## TbScO3 [Pnma]
rev-vdW-DF2 results
cell parameter a: 5.736 Å
lattice parameter b: 7.907 Å
lattice parameter c: 5.436 Å
observed: a = 5.73, b = 7.916, c = 5.464 Å (orthorhombic perovskite, Pnma setting, powder X-ray diffraction, on the paper's own axes)

## NaCl-type tin monotelluride
HSE06 hybrid DFT results
volume per atom: 32 Å^3/atom
observed: volume = 31.45 Å³/atom (diffraction)

## α-cesium chloride
revPBE+D3 results
ΔEf: -2.1 eV/atom
observed: formation enthalpy = -443.04 kJ/mol (298 K)

## Rb5Li6B11O22 [C2]
B3LYP results
calculated E_gap: 6.2 eV

## PrB6 (praseodymium hexaboride) [Pm-3m]
DFT (PBE) results
ΔEf: -0.5 eV/atom

## demicheleite-(Cl) (bismuth sulfide chloride) [Pnma]
optB88-vdW results
volume per atom: 26 Å^3/atom
observed: volume = 25.79 Å³/atom (diffraction)

## iseite (Mn2Mo3O8)
rVV10 results
calculated E_gap: 0.5 eV

## tetragonal cadmium diphosphide
r2SCANh results
calculated smallest direct gap: 2.29 eV
observed: band gap = 2.02 eV (single crystal, 293 K)

## KOH (potassium hydroxide) [P2_1/c]
PBE0 results
cell parameter a: 5.863 Å
lattice parameter b: 3.958 Å
lattice parameter c: 7.970 Å
∠(a, c): 113.73 °
observed: a = 5.947 Å (77 K, neutron powder diffraction, on the paper's own axes)

## o-silicon phosphide, geometry optimized at the r²SCAN+rVV10 level
PBE0 results
calculated E_gap: 2.5 eV
observed: band gap = 1.71 eV

## NaIn(TeO3)2 [Pbca]
HSE06+D3 results
calculated E_gap: 4.4 eV

## scheelite gadolinium lithium fluoride
r2SCANh results
ΔEf: -4.0 eV/atom